Simulation summary

Formula  Symmetry  System  Method  Remark  Result  experiment
GaBP2  R3m  neutral antisite Ga on the P sublattice (next to 3 B and 1 Ga), +1.6% biaxial strain in the (0001) plane (cubic {111}), 28-atom supercell, referenced to the pure elements  DFT-LDA  doubtful: it includes the strain energy of another functional's geometry  formation energy 1.56 eV  -
(0001)-oriented β-Sn3N4 surface  P6_3/m  film thickness 3.5 Å  PBE+D3(BJ)  -  IP 5.94 eV  Sn3N4 (Fd-3m): ionisation energy = 5.9 eV (film)